DFT results

With HISS, we obtain for a sheet of ordered HfSe0.5Te1.5 [Pm] (2 layers) (remark: doubtful) an IP of 5.2 eV.
With optB86b-vdW, we obtain for the (010) ordered MgS0.5Se0.5 surface [Pmmn] (21.3 Å film) an IP of 5.1 eV.
Experiment gives GeSe (orthorhombic layered, Pnma) an ionisation energy of 5.48 eV (XPS). With DFT-LDA, we obtain for a sheet of germanium selenide (GeSe) [R-3m] (1 layer) (remark: doubtful) an IP of 5.7 eV.
With optB88-vdW, we obtain for the (11-20) surface of KScSe2 [R3m] (5.9 Å film) an IP of 4.5 eV.
As measured, CeO2 (Fm-3m) has an ionisation energy of 8.1 eV (film, (100) face, photoelectron spectroscopy). Calculations on a (110) slab of ceria (CeO2) [Fm-3m] (9.5 Å film) with r²SCAN+D4 yield an IP of 5.0 eV.
Calculations on a sheet of Al2Se3 [P3m1] (2 layers) with rVV10 (remark: doubtful) yield an IP of 6.5 eV.
With r²SCAN+D3(BJ), we obtain for the (11-20) Cl2 I1 K3 surface [P-3m1] (4.6 Å film) an IP of 5.7 eV.
Calculations on a (010) film of ordered Ga0.5Al0.5N (about 8 Å thick, with B for the outermost Ga) with HSE yield an IP of 5.9 eV.
Calculations on the (010) surface of Pb3SnSe4 [C2/m] (4.3 Å film) with r²SCAN yield an IP of 4.9 eV.
Calculations on the (10-10) wurtzite indium nitride surface [P63mc] (6.1 Å film) with r²SCAN yield an IP of 5.3 eV.
With r²SCAN+D3(BJ)-ATM, we obtain for the (010) N1 O3 Sc3 surface [P21/m] (4.7 Å film) an IP of 5.1 eV.
With LAK, we obtain for the (11-20) surface of KTlO2 [R-3m] (8.6 Å film) an IP of 4.8 eV.
With HSE, we obtain for the (010) La4 N2 O3 surface [C2/m] (3.7 Å film) an IP of 3.4 eV.
With r²SCAN, we obtain for the (100) S2 Sc2 Se1 surface [Immm] (11.1 Å film) an IP of 5.4 eV.
With HSE, we obtain for the (110) wolframite-type magnesium molybdate surface [P2/c] (7.2 Å film) an IP of 8.7 eV.
In experiments on ZnO (P63mc), the ionisation energy is 7.47 eV. With r²SCAN+D3(BJ)-ATM, we obtain for a (11-20) slab of zinc oxide (ZnO) [R3m] (8.1 Å film) an IP of 6.1 eV.
Calculations on the (110) Cl2 Cs1 surface [I4/mmm] (10.0 Å film) with EV93 yield an IP of 5.6 eV.
With r²SCAN, we obtain for the (010) Co2 Cu1 F8 Sr1 surface [Cmmm] (3.6 Å film) an IP of 5.6 eV.
With r²SCAN+SOC, we obtain for the (010) surface of TlHfS2F [P21/m] (3.6 Å film) an IP of 6.4 eV.
Calculations on the (001) Hf1 O5 Y2 surface [Cmcm] (16.1 Å film) with HSE yield an IP of 5.4 eV.
Calculations on a (001) slab of yttrium disulfide (YS2) [P21/c] (11.6 Å film) with r²SCAN yield an IP of 5.8 eV.
Calculations on a sheet of Ac1 I1 Pt1 with HSE yield an IP of 5.0 eV.
With mTASK, we obtain for a sheet of Al1 Ge2 O6 Ta1 [R3] (1 layer) an IP of 6.4 eV.
With HSE, we obtain for the (11-20) Al2 As1 In2 P3 surface [P3m1] (10.1 Å film) an IP of 5.8 eV.